First-principles data

HSE predicts that the (110) face of tetragonal Zr2RuZn intermetallic (space group P4/mmm) (9.2 Å slab) has a calculated band gap of 0.00 eV. DD-r2SCANH predicts that RbCdSbBr2Cl4 (space group C2) has a calculated band gap of 5.26 eV. GW (G0W0@r2SCAN) gives rhombohedral NaNbO3 (space group R3c) a calculated band gap of 4.45 eV. In the lab, NaNbO3 (Pbcm) shows a band gap of 3.4 eV (photoconductivity). PBEsol+DMFT predicts that monoclinic YScMn2CSi2 (space group Cm) has a calculated band gap of 0.00 eV. SOGGA gives monoclinic titanium tungsten carbide Ti2W2C3 (space group C2/m) a calculated band gap of 0.00 eV. HSE gives a sheet of CoCl3 (space group P-31m) (2 layers) a calculated band gap of 3.46 eV. SCAN+rVV10 predicts that a 2D sheet of hexagonal vanadium selenide VSe2 (space group P-6m2) (2-layer slab) has a calculated band gap of 0.31 eV. r2SCAN+SOC gives the (10-10) surface of Ba2Pt4InSn (space group P-3m1) (12.0 Å film) a calculated band gap of 0.00 eV. HSE12s predicts that orthorhombic TaIr5 intermetallic (space group Cmmm) has a calculated band gap of 0.00 eV. PBEsol+D3 gives monoclinic Sb2SSeTe (space group Pm) (remark: doubtful: the gap is so narrow that the bands may be crossed or inverted) a calculated band gap of 0.09 eV. HSE06+D3 predicts that ScPS4 (space group P-1) has a calculated band gap of 2.87 eV. HSE gives the (010) surface of Li2BrI (space group Cm) (6.5 Å film) a calculated band gap of 5.48 eV. HSE predicts that the (001) face of monoclinic copper tungsten oxide CuWO4 (space group P21/c) (10.5 Å slab) (remark: not the ground state; doubtful: two programs disagree under PBEsol) has a calculated band gap of 3.32 eV. As measured, bulk CuWO4 (triclinic, wolframite-related, P-1) has a band gap of 2.3 eV (300 K, optical absorption). BLYP predicts that the (11-20) face of rhombohedral rubidium chromium selenide RbCrSe2 (space group R3m) (5.7 Å slab) has a calculated band gap of 0.24 eV. BEEF-vdW predicts that the (010) face of orthorhombic uranium cobalt germanide UCoGe (space group Pnma) (6.5 Å slab) has a calculated band gap of 0.00 eV. Experiment gives bulk UCoGe (Pnma) a band gap of 0 eV (a metal, no gap). r2SCAN50 predicts that monoclinic Li5SbO5 (space group C2/m) has a calculated band gap of 8.28 eV. MS1 predicts that cubic Sc4P3Se (space group Pm-3m) has a calculated band gap of 0.00 eV. N12-SX gives monoclinic Cu2CdSiSSe3 (space group Cm) a calculated band gap of 1.73 eV. HSE gives the (100) face of orthorhombic ScIrGa intermetallic (space group Pnma) (9.5 Å slab) a calculated band gap of 0.00 eV. HSE gives orthorhombic BaSr3Zn8Al2Sn6 (space group Fmm2) a calculated band gap of 0.00 eV. r²SCAN predicts that the (110) surface of V5Cr4Ni (space group P4/mmm) (8.2 Å film) has a calculated band gap of 0.00 eV. GW (G0W0@HSE06) gives orthorhombic La2SeS3 (space group Imm2) a calculated band gap of 2.90 eV. HSE gives the (010) face of monoclinic yttrium scandium gallium nitride Y2ScGaN4 (space group C2/m) (6.5 Å slab) a calculated band gap of 2.04 eV. HSE gives the (010) face of monoclinic MgAg5Ga6 intermetallic (space group C2/m) (4.4 Å slab) a calculated band gap of 0.00 eV.